Calculated properties

Within DFT (r2SCAN), NbCr2C2 (R-3m) ([1-100] axis strained uniaxially by -0.75%) is found to have a volume of 10.5 Å^3/atom.
Within PET-OMat-S (machine-learned potential), 8H-silicon carbide is found to have a volume of 10.5 Å^3/atom. In the lab, it shows a volume of 10.34 Å³/atom (8-layer polytype, diffraction).